Compound; Symmetry; System; measured; Method; Remark; Result
Mg2SSe; R3m; -; -; DFT-LDA; doubtful: it includes the strain energy of another functional's geometry; formation energy per atom -1.36 eV atom⁻¹
Fe3Pt2Re3; Amm2; uniaxially strained by -1.5% along [001]; -; PET-OMat-S (machine-learned potential); -; "energy difference ΔE with respect to the unstrained lattice 2.776 meV/atom; stress along the uniaxial loading direction (positive for tension) -4.416 GPa"
BiGe2S8Sb3; C222; -; -; GGA-PBE; -; "ρ_calc 4.841 g cm⁻³; avg. NN distance r_NN 2.719 Å; a 7.804 Å; unit cell dimension b 10.97 Å; lattice parameter c 7.819 Å; average S-site bond length (first coordination sphere) 2.754 Å"
Co2MoO8W; P2; uniaxially strained by -2.4% along [100]; -; GGA-PBE; -; "maximum first-shell bond length around molybdenum 2.159 Å; average transverse strain 0.753 %"
D022 NbPd3; I4/mmm; -1.6% biaxial strain in the (100) plane; unstrained NbPd3 (I4/mmm): volume 14.90 Å³/atom (diffraction); GGA-PBE; -; atomic volume 15.4 Å³ per atom
CoNi3Si8; R-3m; +2.25% [1-100]/[11-20] shear strain; -; GGA-PBE; -; "avg. NN distance r_NN 2.316 Å; min. Si–1NN distance 2.286 Å"
Ca2NF; P-3m1; -; -; GGA-PBE; -; atomic volume 16.1 Å³ per atom
ScTaC2; P63/mmc; -; -; PET-MAD-S 1.6 (machine-learned potential); -; softest optical mode frequency at q = 0 (negative if unstable) 93.99 1/cm
PbFe2ZrO6; R3; +2% uniaxial strain along [0001], other dimensions held; -; GGA-PBE; doubtful: the k-points may have missed a band edge, or a crossing of bands; average electron effective mass 8.06 m0
H4Mg3O5; P-3m1; uniaxially strained by +2% along [1-100]; -; r2SCAN+D3(BJ); -; "hole eff. mass (directional harmonic avg.) 1.333 m0; energy difference ΔE with respect to the unstrained lattice 1.629 meV/atom; stress along the uniaxial loading direction (positive for tension) 3.630 GPa"
GaIn3Sb4; Cm; -; -; GGA-PBE; -; softest optical mode frequency at q = 0 (negative if unstable) 29.40 1/cm
AgF2HLi2; P-3m1; -; -; WC; -; atomic volume 10.2 Å³ per atom
Co3Ga3MnPb; R3; -; -; optB88-vdW; doubtful: it includes the strain energy of another functional's geometry; formation energy per atom 0.05 eV atom⁻¹
C3Ge3Si4Sn2; P3m1; 1 GPa; -; rev-vdW-DF2; -; atomic volume 16.4 Å³ per atom
Na4O5Te; P-1; 16 GPa; -; PBEsol+D3(BJ); -; calculated bandgap energy 2.60 eV
GeSe; -; 2D sheet, -0.5% in-plane biaxial strain; -; PBE+D3; -; "energy difference ΔE with respect to the unstrained lattice 0.391 meV/atom; mean normal membrane stress (tension positive) -0.213 N/m"